First-principles data

Formula; Space group; System; Method; Volume [Å³/atom]; lab value
Si2CN4; Aea2; -; GFN1-xTB (tight binding); 14.3; -
AgSbCl4; C2/m, No. 12; +2% biaxial strain in the (100) plane; PBE+D3(BJ); 27.3; -
Fe9CoPtPd; Pm; +1.6% uniaxial strain along [001]; GGA-PBEsol; 12.0; -
rhombohedral Al4C3; -; +1.2% biaxial strain in the (11-20) plane; GGA-PBE; 11.9; unstrained Al4C3 (R-3m): volume = 11.42 Å³/atom (diffraction)
Tl2BrCl; P4/mmm; -; GGA-PBEsol; 28.4; -
face-centered cubic Pd; -; -; PW91; 15.3; volume = 14.71 Å³/atom (diffraction)
Fe; Im-3m, No. 229; +1.6% biaxial strain in the (001) plane; LDA; 10.6; unstrained Fe (Im-3m): volume = 11.84 Å³/atom (diffraction)
PbHf3Se8; Cmmm, No. 65; -; GGA-PBEsol; 26.8; -
ordered In0.75Ga0.25Se; P3m1, No. 156; -; MACE-MPA-0+D3(BJ) (machine-learned potential); 28.8; -
GeBiSbS4; R3m, No. 160; -; LDA; 22.2; -
Pb6S3Se2Te; P2/m, No. 10; -3% uniaxial strain along [100]; PET-OMat-S (machine-learned potential); 29.2; -
LaYAl2O6; Imm2, No. 44; -; r²SCAN; 10.6; -
La2Au4AgSn; R-3m; -; GGA-PBE; 23.5; -
wurtzite SiGe; P63mc; -1.5% uniaxial strain along [11-20]; GGA-PBE; 21.7; -
zinc-blende AlP; F-43m, No. 216; +3% uniaxial strain along [001]; GGA-PBEsol; 20.6; -
IrAgCd4Al2; R3m; at 20 GPa; GGA-PBE; 15.9; -